BaLiCu2 (R3m) by r2SCAN+D3(BJ) -> atomic volume 22.6 A^3/atom
tetragonal intermetallic MnOsAl (P4/nmm) by DFT-HSE06 -> atomic volume 12.4 A^3/atom
tetragonal intermetallic Mg2Ga (P4/nmm) by MACE-MPA-0 (machine-learned potential) -> atomic volume 21.2 A^3/atom; vs experiment: Mg2Ga (P-62c): volume = 20.15 Å³/atom (diffraction)
trigonal PbSn2Se3 (lead tin selenide) (P-3m1) by DFT (LDA) -> atomic volume 26.3 A^3/atom
Heusler MgNi2Sb by PET-MAD-S 1.6 (machine-learned potential) -> atomic volume 14.3 A^3/atom; vs experiment: volume = 13.84 Å³/atom (diffraction)
YSi2NbO8 (I-4m2) by DFT-r2SCAN -> atomic volume 11.1 A^3/atom
tetragonal intermetallic RuLiZn2 (P4/mmm) by DFT-r2SCAN -> atomic volume 13.2 A^3/atom
orthorhombic InAl3P2SbAs (Amm2), at 3 GPa by HISS+SOC -> atomic volume 23.2 A^3/atom
monoclinic Sb4Te4SeS (P2/m) by rVV10 -> atomic volume 31.6 A^3/atom
triclinic ordered InSe2.5S0.5 (P1), +1% uniaxial strain along [001] by rVV10 -> atomic volume 28.9 A^3/atom
Bi2VSbO8 (I-4), at 10 GPa by DFT-PBEsol -> atomic volume 12.3 A^3/atom
CdGa4Sb4Te (R3m) by DFT-r2SCAN -> atomic volume 30.0 A^3/atom
triclinic Ga4AlAs2N3 (P1) by DFT (LDA) -> atomic volume 14.6 A^3/atom
CsCl-type rubidium iodide by PET-OMAD-S (machine-learned potential) -> atomic volume 41.2 A^3/atom; vs experiment: RbI (Fm-3m): volume = 49.21 Å³/atom (diffraction)
GdVO4 (P4/nbm), -1% uniaxial strain along [110] by DFT-PBEsol -> atomic volume 11.8 A^3/atom; vs experiment: unstrained GdVO4 (I41/amd): volume = 13.86 Å³/atom (293 K, diffraction)
tetragonal CdSiN2 (I-42d), at 6 GPa by DFT-HSE06 -> atomic volume 11.4 A^3/atom